Computed values

Within r²SCAN, calcium mercury fluoride (CaHg3F8) (space group Pm-3m, No. 221) is found to have a V/N of 14 Å³/atom.

Within SevenNet-l3i5 (machine-learned potential), SrPt2Au3 (space group P6/mmm) is found to have a V/N of 21 Å³/atom.

NaAlAsH (space group P6_3mc, No. 186) (under an applied pressure of 12 GPa) was studied in PBEsol+D3(BJ)-ATM, where its V/N equals 14 Å³/atom.

Cu2CdSiS2Te2 (space group C2) (-2% uniaxial strain along [001]) was studied in PET-OMat-S (machine-learned potential), where its V/N equals 24 Å³/atom.

Within r²SCAN, Cu3SbS4 (space group P-43m, No. 215) (+1.2% strain applied along the [111] axis) is found to have a V/N of 19 Å³/atom. Experiment gives unstrained Cu3SbS4 (I-42m) a volume of 19.55 Å³/atom (diffraction).

RhPt intermetallic (space group I4_1/amd, No. 141) was studied in WC, where its V/N equals 14 Å³/atom.

Within PET-OMAD-S (machine-learned potential), LaPtIrP2 (space group I-4m2) (remark: doubtful: it relaxed to a cell whose proportions differ from the given one's by over 8%) is found to have a V/N of 17 Å³/atom.

ordered Ba0.5Sr0.5MgSe0.5S1.5 (space group Pmm2, No. 25) was studied in MS1, where its V/N equals 25 Å³/atom.

Within GGA-PBEsol, SrTiPt2Ga (space group I-4m2) (-1% biaxial strain in the (001) plane) is found to have a V/N of 19 Å³/atom.

Within PET-OMAD-S (machine-learned potential), iron monosilicide (FeSi) (space group Pm-3m, No. 221) (under an applied pressure of 3 GPa) is found to have a V/N of 10 Å³/atom.

Within PBEsol+D3(BJ), SrMgZn2Al2 intermetallic (space group P-3m1, No. 164) is found to have a V/N of 20 Å³/atom.

Within MACE-MPA-0 (machine-learned potential), BaAu2SnO2Se2 (space group C2, No. 5) (remark: doubtful: it relaxed to a cell whose proportions differ from the given one's by over 8%) is found to have a V/N of 26 Å³/atom.

ZrPtSe3Te (space group P3m1) was studied in LDA, where its V/N equals 23 Å³/atom.

Within GGA-PBEsol, HgSbP (space group R3m, No. 160) is found to have a V/N of 25 Å³/atom.

Within GGA-PBEsol, Ac2SH4 (space group R-3m, No. 166) is found to have a V/N of 16 Å³/atom.

In7Sn3 intermetallic (space group C2/m, No. 12) was studied in BEEF-vdW, where its V/N equals 29 Å³/atom.

ordered Ga0.5Al0.5P (space group R3m, No. 160) (+1.5% (0001) biaxial strain) was studied in PET-OMAD-S (machine-learned potential), where its V/N equals 21 Å³/atom.

Within GGA-PBEsol, iron cobalt antimonide (FeCo2Sb) (space group I4/mmm, No. 139) (-0.5% (001) biaxial strain) is found to have a V/N of 13 Å³/atom.

Within GGA-PBEsol, Au3In intermetallic (space group Pm-3m, No. 221) is found to have a V/N of 18 Å³/atom. In experiments on Au3In (Pmmn), the volume is 17.98 Å³/atom (diffraction).

copper tin arsenide (CuSnAs) (space group P6_3mc, No. 186) was studied in HSE06, where its V/N equals 23 Å³/atom.

Within LDA, D022 VNi3 (space group I4/mmm, No. 139) (+1.6% strain applied along the [001] axis) is found to have a V/N of 10 Å³/atom. When unstrained VNi3 (I4/mmm) is measured, the volume is 11.14 Å³/atom (diffraction).

BaMgZnGa2 intermetallic (space group F222, No. 22) was studied in r2SCAN+D3(BJ), where its V/N equals 23 Å³/atom.

Within r²SCAN, ScPtGa intermetallic (space group P-62m, No. 189) is found to have a V/N of 17 Å³/atom.

Within r2SCAN+SOC, ordered Ba1.5Sr0.5HfS4 (space group C2, No. 5) is found to have a V/N of 30 Å³/atom.